DFT results

TaVO5(010) surface (P2_1/m), 5.6 Å thick by DFT-PBE -> electron affinity 4.85 eV
cubic lithium sulfide(111) surface, 13.2 Å thick by HSE03 -> ionization energy 5.23 eV
TaNb3O10 (Pm) by DFT-PBE (remark: doubtful) -> hole mass (harmonic mean over directions) 5.130 m_e
GaAl2As3 (Imm2), (100) surface, 8.0 Å film by hybrid DFT (HSE06) -> electron affinity 3.92 eV
ordered Al0.25Ga0.75N (P-43m) by DFT (r2SCAN) -> calculated band gap 2.73 eV; vs measured: Al0.25Ga0.75N (alloy, P63mc): band gap = 3.95 eV (film, 106 nm, 300 K, spectroscopic ellipsometry)
ordered AlP0.4As0.6(100) surface (I-4m2), 4.0 Å thick by PET-OMat-S (machine-learned potential) -> surface energy 0.62 J/m²
sodium tantalate(100) surface (Cmcm), 14.4 Å thick by DFT-PBE -> calculated smallest direct gap 3.708 eV; vs measured: bulk NaTaO3 (perovskite, Pnma): band gap = 4.0 eV (approximate)
HfCoNiSi2(100) surface (I-4m2), 7.5 Å thick by MACE-MPA-0 (machine-learned potential) -> surface energy 2.17 J/m²
BaSrCuO2Br (R3m), K substituting for Ba, 1 in 4 by DFT (LDA) -> lattice constant a 4.056 Å, lattice constant c 28.44 Å, mean distance from the doped site to its 3 nearest neighbours 2.558 Å, change in volume per atom -0.600 %
HfSSe (P3m1), two-dimensional (2D) nanosheet, 1 ML by HSE06@PBE -> ionization energy 6.17 eV
MgAgAs-type LuAuSn by DFT-PBE -> density of states within about 0.2 eV of the Fermi level 0.069 states/eV per atom
MoPt2-type VPt2 by MEAM (force field) -> volume 14.4 Å³ per atom; vs measured: volume = 14.39 Å³/atom (diffraction)
ordered Mg0.5Zn0.5O(11-20) surface (P3m1), 6.5 Å thick by DFT-PBE -> ionization energy 5.53 eV
ordered Sn0.5Ge0.5N(010) surface (Ima2), 3.8 Å thick by DFT-PBEsol -> surface energy 1.23 J/m²
Sc2SeTe2 (R-3m) by DFT (LDA) -> density of states within about 0.2 eV of the Fermi level 0.142 states/eV per atom
delafossite PdCoO2(11-20) surface, 4.2 Å thick by DFT-PBE -> density of states within about 0.2 eV of the Fermi level 0.808 states/eV per atom
aluminum antimonide (P3m1), Pb dopant on an Al site (Pb_Al), 1-in-18 replacement by hybrid DFT (HSE06) (remark: doubtful) -> net spin moment of the cell 1 μB
KNaTaNbO6 (Pmmm) by DFT-PBE -> mean distance from K to its 12 nearest neighbours 2.838 Å
BeZnSTe(010) surface (Cm), 7.7 Å thick by HSE06@PBE -> ionization energy 6.23 eV
LuSc3Au4Sn4 (P-43m) by DFT-PBE -> formation energy -0.77 eV per atom
Ti3Nb3Al2C4 (P-3m1) by PET-OMat-S (machine-learned potential) -> formation energy -0.70 eV per atom
YCo2Ge2 (I4/mmm), (100) surface, 5.9 Å film by DFT (r2SCAN) (remark: doubtful: it includes the strain energy of another functional's geometry) -> surface energy 2.01 J/m²
ordered Ga0.5Al0.5N (P3m1) by DFT-PBE (remark: doubtful: it includes the strain energy of another functional's geometry) -> formation energy -0.84 eV per atom
sinoite (disilicon dinitride oxide), Cl dopant on an O site (Cl_O), 1-in-6 replacement by DFT-PBE -> net spin moment of the cell 1 μB, largest spin moment on one atom 0.216 μB